First-principles data

## AgAlCu (100) (space group Imm2, orthorhombic), 6.0 Å film
PBEsol results
density of states within about 0.2 eV of the Fermi energy: 0.328 states/eV per atom

## NaCl-type AsIn (001), 11.3 Å film
PBE+D3(BJ) results
WF: 4.47 eV
measured: AsIn (F-43m): work function = 4.55 eV (300 K, photoelectric emission)

## ordered PtSSe0.5Te0.5 (space group P3m1, trigonal), gallium-for-platinum substitution (Ga_{Pt}) (next to 3 S and 3 Te), 25% Ga
rev-vdW-DF2 results
remark: doubtful: the average over energy may be far from the value at the Fermi level itself, and can even change the other way
density of states within about 0.4 eV of the Fermi energy: 0.262 states/eV per atom

## ordered SrHf0.5Zr0.5O3 (space group I4/m, tetragonal)
SevenNet-l3i5 (machine-learned potential) results
remark: without LO-TO splitting
ω_max(Γ): 794 cm^-1

## ordered AlTe0.5Se0.5 (space group P63mc, hexagonal), arsenic-for-selenium substitution (As_{Se}), 1 in 8
rev-vdW-DF2 results
remark: doubtful: the moment doesn't fit the electron count, so bands are partly filled on this k-mesh
total spin moment per cell: 0.556 Bohr magnetons
largest single-site spin moment (m_max): 0.060 Bohr magnetons

## As2MgSi (space group R-3m, rhombohedral)
revTPSS results
density of states within about 0.4 eV of the Fermi energy: 0.381 states/eV per atom

## AsFe2 (100) (space group P4/nmm, tetragonal), 8.9 Å film
PBEsol results
surface energy γ: 1.74 J/m^2

## HfZrSi2O8 (space group I-4m2)
PBEsol results
average volume per atom: 10.9 A^3/atom

## chalcopyrite AgGaSe2 (110), 6.3 Å film
PBEsol results
valence band maximum below the vacuum level: 5.76 eV

## WMo2C3 (space group Cm), (010) surface, 5.8 Å film
PBEsol results
WF: 4.47 eV

## TiWO4 (space group I-4m2), (100) surface, 3.9 Å film
r2SCAN results
density of states within about 0.2 eV of the Fermi energy: 0.364 states/eV per atom

## NaS2Y (11-20) (space group R-3m, rhombohedral), 6.0 Å film
HSE06@PBE results
CBM depth below vacuum: 2.30 eV

## GeHfV, (001) thin film, about 7 Å thick (on the ordered crystal's own axes), with As for the outermost Ge
PBE results
average nearest-neighbour interatomic distance: 2.642 angstrom
distance between the outermost atomic planes: 4.336 angstrom
nearest-neighbour separation between a substitutional atom and the host film: 2.647 angstrom

## Mo2Nb2W (space group Fmm2, orthorhombic)
PBEsol results
theoretical band gap: 0.00 eV

## AlB2Fe2 MAB phase (100), 7.2 Å film
r2SCAN results
remark: doubtful: it includes the strain energy of another functional's geometry
surface energy γ: 3.23 J/m^2

## NTi (space group I4/mmm, tetragonal), boron-for-nitrogen substitution (B_{N}), under -1% of biaxial strain in the (001) plane, 1 in 16
PBEsol results
a: 2.945 angstrom
c-axis lattice parameter: 4.239 angstrom
average bond length at the dopant site (6 nearest neighbors): 2.106 angstrom
volumetric strain based on volume per atom: 0.464 %

## CoNi4Pt2RuSi8 (space group Cm, monoclinic)
LDA results
theoretical band gap: 0.00 eV

## rutile O2V (space group P42/mnm, tetragonal)
CHGNet 0.3.0 (machine-learned potential) results
remark: doubtful: it relaxed to a cell whose proportions differ from the given one's by over 8%
average volume per atom: 10.3 A^3/atom
measured: volume = 9.77 Å³/atom (diffraction)

## Na2LiN3C3O3 (space group Cm)
PBEsol results
remark: doubtful: it includes the strain energy of another functional's geometry
ΔH_f: -0.97 eV atom⁻¹

## AlInB4N6 (space group Cm)
PBEsol results
remark: doubtful: it includes the strain energy of another functional's geometry
energy of mixing ΔE_mix (reference states: AlB2N3 and InB2N3, both in space group Cm): 20.72 meV/atom

## Cd3Se2Te (space group P3m1, trigonal)
LDA results
remark: doubtful: it includes the strain energy of another functional's geometry
ΔH_f: -0.43 eV atom⁻¹

## CoFe (010) (space group Cmmm, orthorhombic), 8.0 Å film
RPBE results
remark: doubtful: it includes the strain energy of another functional's geometry
surface energy γ: 2.23 J/m^2

## WMoO4, sheet
revPBE results
valence band maximum below the vacuum level: 6.42 eV

## Al3IrPt (11-20) (space group P3m1, trigonal), 6.3 Å film
PBE results
density of states within about 0.2 eV of the Fermi energy: 0.449 states/eV per atom